Benchmark for TbPd2Sn (Fm-3m)

### Volume
| source | value | notes |
|---|---|---|
| r²SCAN | 19.27 Å³/atom | calculated |
| PET-OMat-S (machine-learned potential) | 19.72 Å³/atom | calculated |
| GGA-PBEsol | 18.77 Å³/atom | calculated |
| experiment | 19.10 Å³/atom | diffraction |

### Lattice constant a
| source | value | notes |
|---|---|---|
| GGA-PBEsol | 6.697 Å | calculated |
| experiment | 6.736 Å | diffraction |